Compound & Space group & Case & Functional & Remark & Calculated direct gap Eg,dir [eV] & experiment \\
\hline
InPS₄ & I4̄ & biaxial ε∥ = -0.75%, (100) plane & DFT-PBEsol & - & 2.329 & unstrained InPS4 (I-4): band gap = 3.44 eV \\
Sn2SeS & - & sheet, on the lattice of Ge2SeS & HSEsol & - & 1.845 & - \\
Cs₂PbSnBr₆ & P4/mmm & biaxial ε∥ = -2.4%, (110) plane & DFT-PBE & - & 0.879 & - \\
ordered Hf₀.₂₅Zr₀.₇₅O₂ & Pmm2 & - & RPBE & - & 4.295 & - \\
YSc₂In₂N₅ & Imm2 & [100] axis strained uniaxially by +0.5% & DFT (LDA) & - & 0.892 & - \\
HfSnSSe₃ & P3m1 & biaxial ε∥ = +1.5%, (0001) plane & DFT (LDA) & - & 0.895 & - \\
AsSi2TaO8 & I-4m2 & - & HSE06@PBE & - & 3.655 & - \\
ordered Na₀.₅Li₀.₅H & P4/mmm & - & PBE+D3(BJ) & - & 4.012 & - \\
ordered In₀.₅Al₀.₅P₀.₅As₀.₅ & Pmm2 & - & PBE0 & - & 2.260 & - \\
LaPb2NbO6 & Amm2 & -0.75% biaxial strain in the (001) plane & HSE06@PBE & - & 4.270 & - \\
B1 InN & - & - & DFT (LDA) & doubtful: the gap is so narrow that the bands may be crossed or inverted & 0.997 & InN (wurtzite, P63mc): band gap = 0.69 eV (298 K) \\
ordered Sn₀.₅Si₀.₅O₂ & Imm2 & at 7.5 gigapascals & DFT-PBE & - & 2.814 & - \\
InAlO₃ & R3 & biaxial ε∥ = +2.25%, (0001) plane & DFT (LDA) & - & 2.126 & - \\
GeSi₂N₄ & R3m & [0001] axis strained uniaxially by -3% & DFT-PBE & - & 2.507 & - \\
ZnSn₃O₄ & P4mm & at 2 gigapascals & r²SCAN+rVV10 & - & 1.749 & - \\
cubic BaTiO₃ & - & +3.6% [001]/[110] shear strain & DFT-HSE06 & - & 2.985 & unstrained BaTiO3 (Pm-3m): band gap = 3.41 eV (thermal gap from high-temperature equilibrium conductivity (above 600 C), conductivity minimum vs PO2) \\
InGa₃Al₂N₆ & Cm & biaxial ε∥ = +2%, (001) plane & DFT-PBEsol & - & 1.571 & - \\
YScInN₃ & P3m1 & - & GW (G0W0@PBE) & - & 2.946 & - \\
ordered CdSe₀.₅Te₀.₅ & P3m1 & - & DFT (LDA) & doubtful: the gap is so narrow that the bands may be crossed or inverted & 0.036 & - \\
CaCd₂P₂ & P3̄m1 & biaxial ε∥ = -1%, (0001) plane & HSE06@PBE & - & 1.709 & unstrained CaCd2P2 (P-3m1): band gap = 1.58 eV (powder, photoluminescence) \\
ordered PbHf₀.₅Ti₀.₅O₃ & P4mm & biaxial ε∥ = -0.75%, (100) plane & AM05 & - & 2.778 & - \\
ordered AlTe₀.₅Se₀.₂₅S₀.₂₅ & Pm & - & TASK & - & 2.471 & - \\
chalcopyrite AgAlSe₂ & - & - & PBE0@PBE & - & 2.788 & band gap = 2.55 eV \\
ordered Hf₀.₂₅Ti₀.₇₅O₂ & P2/m & - & GW (G0W0@PBEsol) & - & 3.609 & - \\